DFT results

Calculations on CaHfIr2 [#123] with r2SCAN meta-GGA yield a mean atomic volume of 18.5 Å3/atom.

Calculations on Nd2O4Sr [#62] with r2SCAN meta-GGA (remark: 4f moments left out) yield a net spin moment of 0.00 μB/atom.

With r2SCAN meta-GGA, we obtain for BaSn3O4 [R-3m] a mean atomic volume of 23.1 Å3/atom.

With the study of a defect (r²SCAN+rVV10, against HSE06's band edges), we obtain for an interstitial H atom in BiRhTe [#198] an E_form (mid-gap Fermi level, growth conditions favoring the defect) of 0.97 eV.

With Boltzmann equation in r²SCAN+rVV10, with Sn's mass set to 72.6, we obtain for As3Ge2Sn [#12] (temperature: 300, mass of: Sn, mass: 72.6) a r2SCAN Boltzmann-transport lattice thermal conductivity κ_lat at 300 K, averaged over x, y and z, with the mass of one element artificially changed of 11.61 W/m-K, a r2SCAN Boltzmann-transport lattice thermal conductivity κl along the best-conducting direction at 300 K after mass substitution on one element of 22.51 W/m-K, a lattice thermal conductivity along the least conductive direction at 300 K (BTE, r2SCAN, one element's atomic mass modified) of 2.30 W/m-K, a ratio of maximum to minimum directional lattice thermal conductivity at 300 K from the Boltzmann transport equation with r2SCAN and an altered atomic mass for one element of 9.80, an isotopically pure average lattice thermal conductivity at 300 K (r2SCAN, BTE, one element's mass changed) of 12.06 W/m-K and a mean phonon Γ/ω at 300 K (r2SCAN BTE, atomic mass of one species altered) of 0.52 %.

Calculations on a dilute Ca solute in HfTaC2 [R-3m] with r2SCAN meta-GGA yield a solution energy of Ca relative to its pure element of 0.46 eV, a solution enthalpy ΔH_sol of Ca at the solid solubility limit of 0.94 eV and a misfit volume of Ca of 3.9 Å3.

With HSE06 hybrid DFT, we obtain for LiNdO6Ti2 [#26] a crystallographic density Dx of 5.10 g/cm3 and a signed distance to the hull of all other phases (positive above) of 16 meV/atom.

Calculations on a (001)-oriented surface of CoNiZr2 [#38] with r2SCAN meta-GGA yield a specific surface energy of 1.61 J m-2.

With OFR2, we obtain for N6W5 [#193] a crystallographic density Dx of 14.46 g/cm3 and an electronic DOS g(EF) of 0.07 per eV per atom.

Calculations on As3Ba3OTa [#62] with r²SCAN+rVV10 yield a bulk modulus B0 of 42 GPa.

With r²SCAN+U, we obtain for beta-Na2NpO4 an E_f of -2.61 eV per atom. Measurements on Na2NpO4 (β) find a formation enthalpy of -1748.5 kJ/mol, or -2.5889 eV/atom (298.15 K).

Calculations on Pd2PtBi [Pmma] with r²SCAN+rVV10 yield a net spin moment of 0.00 μB/atom.

With r2SCAN meta-GGA, we obtain for LaLiPd2 [#59] a bulk modulus B0 of 68 GPa.

Calculations on P on Te's site in CdZn4Te4Se [Imm2] with a hydrogen-like model (on r²SCAN+rVV10's band mass) (remark: a hydrogen-like estimate) yield an acceptor ionization energy of 0.04 eV and a min(ET − EV, EC − ET) for the deepest defect level of 0.04 eV.

Calculations on HfZr3N2 [P-3m1] with r2SCAN meta-GGA yield a bulk modulus B0 of 161 GPa.

Calculations on full-Heusler AlFe2V with r²SCAN+rVV10 yield a calculated direct gap Eg^dir of 0.43 eV.

Calculations on an interstitial P atom in Lu2O4 [#12] with the study of a defect (r²SCAN, against HSE06's band edges) yield an E_form (mid-gap Fermi level, growth conditions favoring the defect) of 8.37 eV and an interstitial formation energy at mid-gap (elemental reference) of -1.55 eV.

Calculations on monoclinic LiMnO2 with r²SCAN+U yield a surface V_O formation energy of 4.00 eV.

With r²SCAN+rVV10, we obtain for a (100)-oriented surface of HfPd5 [#12] a specific surface energy of 1.91 J m-2.

Calculations on Sr4V3O10 [I4/mmm] (u: 5.8, double counting: fixed, kelvin: 600) with r²SCAN+DMFT at 600 K with U = 5.8 eV and a fixed double counting, paramagnetic yield a gap in the paramagnetic DMFT spectral function of 0.0 eV.

Calculations on the dilute limit of Li doping in C2N4Ti9 [#165] with r2SCAN meta-GGA yield a solution energy of Li relative to its pure element of 1.80 eV, a solution enthalpy ΔH_sol of Li at the solid solubility limit of 1.80 eV and a misfit volume of Li of -1.1 Å3.

Calculations on LiO2Ta [#194] with r2SCAN meta-GGA yield a particle elongation (Gibbs–Wulff construction) of 1, a flatness of the equilibrium crystal habit of 1.51, a largest {hkl} Wulff area fraction of 40 %, an average surface energy of the equilibrium crystal shape of 1.63 J m-2, an energy of formation of a 5 nm nanocrystal of -2.459 eV per atom and a sphericity of the Wulff shape of 0.87.

With r2SCAN meta-GGA, we obtain for C3NbTi2 [#62] a shear elastic modulus of 210 GPa and a Young modulus of 505 GPa.

Calculations on La8P4S3 [C2/m] with r²SCAN+rVV10 yield a net spin moment of 0.00 μB/atom.

Calculations on SnTa2O6 [C2/c] with r2SCAN meta-GGA yield a crystallographic density Dx of 8.20 g/cm3, a signed distance to the hull of all other phases (positive above) of -28 meV/atom and an energy of cohesion of 6.77 eV per atom.

With HSE06 hybrid DFT, we obtain for Ca3AlN3 [P21/c] a calculated direct gap Eg^dir of 3.84 eV.

Calculations on the (110) surface of RaAu2Bi4 [P42/mnm] with r2SCAN meta-GGA yield an adsorption energy of OH calculated with the r²SCAN functional of -0.66 eV, an adsorption energy of OOH calculated with the r²SCAN functional of 2.67 eV and a r2SCAN adsorption energy difference (OH minus OOH) of -3.334 eV.

With r²SCAN+rVV10, we obtain for Sm2ZnSb4 [P-4m2] (remark: 4f moments left out) a net spin moment of 0.00 μB/atom.

With r2SCAN meta-GGA, we obtain for Al3O7SmSr [#35] a shear elastic modulus of 60 GPa and a Young modulus of 155 GPa.

Calculations on CuNi7P8Sc8 [#6] (ISPIN = 1) with r2SCAN meta-GGA yield a crystallographic density Dx of 5.37 g/cm3, an energy of cohesion of 5.23 eV per atom and an electronic DOS g(EF) of 0.294 per eV per atom.

With HSE06 hybrid DFT, we obtain for Sr2AlNbO6 [Fm-3m] an electron Fermi-surface complexity factor calculated with the HSE06 hybrid functional of 2.4, a me* (HSE06, lightest direction) of 1.15 m_e, a HSE06 electron effective mass along the heaviest direction of 1.15 m_e, a minimum same-k energy spacing from the lowest conduction band to the next near the conduction band minimum in HSE06 of 0.00 eV, an assured Fermi surface complexity factor for electrons from HSE06 of 2.4 and an assured DOS mass md* for electrons from HSE06 of 2.05 m_e.

Calculations on C14 Fe2Zr [#194] with r2SCAN meta-GGA yield a bulk modulus B0 of 134 GPa. When Fe2Zr (Fd-3m) is measured, the bulk modulus is 148.2 GPa (longitudinal and transverse sound velocities).